Computed values

r²SCAN gives Cs2TeO4 (Pnma) a density of 4.54 g/cm³, an energy above competing phases of -114 meV/atom and a cohesive energy of 3.67 eV/atom. GW (G0W0@r²SCAN) gives InSiS3 (P-31m) a calculated band gap of 3.02 eV. r²SCAN gives Ba2AgInO4 (P4/mmm) a shear modulus of 27 GPa and a Young's modulus of 75 GPa. r²SCAN+rVV10 gives the (110) surface of CsLiSO3·2H2O (Cm) a surface energy of 0.42 J/m². r²SCAN+rVV10 gives SmMgTl (P-62m) a formation energy of -0.48 eV per atom. r²SCAN predicts that a (201)-oriented Hf2MoSi2 surface (P4/mbm) has a surface energy of 2.26 J/m². r²SCAN predicts that a (010)-oriented Fe13Co2 surface (C2/m) has a surface energy of 2.57 J/m². HSE06 gives ordered In0.25Al0.75N (Cm) a calculated band gap of 3.51 eV. As measured, CaIrO3 (Cmcm) has a band gap of 0.34 eV (post-perovskite, resistivity). HSE06 gives CaIrO3 (Cmcm) a calculated band gap of 1.32 eV. r²SCAN predicts that Co3GaGe2 (P6/mmm) has a shear modulus of 90 GPa and a Young's modulus of 224 GPa. G0W0 with the Bethe-Salpeter equation (from r²SCAN) predicts that KSnS3 (P-1) (remark: estimated for the indirect exciton, with the direct one at 2.38 eV) has a calculated optical gap by G0W0 and the Bethe-Salpeter equation of 2.23 eV. r²SCAN gives BiCu3Mn4O12 (Im-3) a bulk modulus of 226 GPa. diffusion Monte Carlo on cohesion (with LDA's fixed nodes) predicts that Cs2B6H6 (Fm-3m) has a cohesive energy by diffusion Monte Carlo of 4.08 eV per atom. When Mg2InSbO6 (rhombohedral Mg3TeO6 type, R-3) is measured, the density is 5.43 g/cm³ (X-ray density). r²SCAN gives Mg2InSbO6 (R3) a density of 5.65 g/cm³, an energy above competing phases of -3 meV/atom and a cohesive energy of 4.79 eV/atom. r²SCAN gives the (110) surface of La2CuSn6 (Amm2) a surface energy of 0.78 J/m². In the lab, PdAu3 (alloy, Fm-3m) shows a formation enthalpy of -32 kJ/mol (298 K, direct reaction calorimetry). r²SCAN predicts that PdAu3 (I4/mmm) has a formation energy of -0.09 eV per atom. HSE06 predicts that Cu3AsO4 (I-42m) has a calculated band gap of 0.41 eV. r²SCAN+rVV10 gives W2MnB2 (P4/mbm) a formation energy of -0.45 eV per atom. r²SCAN+rVV10 gives defect chalcopyrite CdGa2Te4 (I-4) a bulk modulus of 33 GPa. As measured, Ge2Sb2Te5 (P-3m1) has a formation enthalpy of -96.16 kJ/mol (layered tetradymite-like, 298 K, silver-saturated, extrapolated from 455-505 K, EMF of galvanic cells). r²SCAN+D4 predicts that hexagonal Ge2Sb2Te5 (P-3m1) has a formation energy of -0.08 eV per atom. When CuFeO2 (R-3m) is measured, the band gap is 1.5 eV (p-type). HSE06 gives 3R-CuFeO2 a calculated band gap of 1.61 eV. r²SCAN gives Zr3Co8In (P3m1) a volume of 13.9 Å³ per atom. r²SCAN gives NbGaGe (Cmcm) a shear modulus of 96 GPa and a Young's modulus of 235 GPa. r²SCAN gives a (11-20)-oriented TiMnFe4 surface (P-3m1) a work function of 4.63 eV. r²SCAN gives melilite-type Gd2Be2GeO7 (remark: the magnetic order is undecided) a largest atomic moment of 6.87 μB, a magnetisation of 0.00 T and a lead of parallel spins over the best other order of -1 meV per magnetic atom. r²SCAN+rVV10 gives the (0001) surface of KLiSO4 (P31c) (remark: may be polar) a surface energy of 0.57 J/m². r²SCAN with spin-orbit coupling predicts that LiBiGeTe3 (P3m1) has a band gap by r2SCAN with spin-orbit coupling of 0.19 eV. r²SCAN gives Ti3MoB4 (Pm) a magnetic moment of 0.00 μB per atom. r²SCAN+U predicts that Mo13O33 (P1) (remark: the magnetic order is undecided) has a largest atomic moment of 1.30 μB and a magnetisation of 0.00 T. r²SCAN predicts that Hf2ZnB2 (P-6m2) has a shear modulus of 50 GPa and a Young's modulus of 136 GPa. r²SCAN+U predicts that lammerite-beta (Cu3(AsO4)2) (P21/c) has a shear modulus of 44 GPa and a Young's modulus of 115 GPa. HSE06 predicts that SrBiO3 (P21/c) has a calculated band gap of 1.19 eV.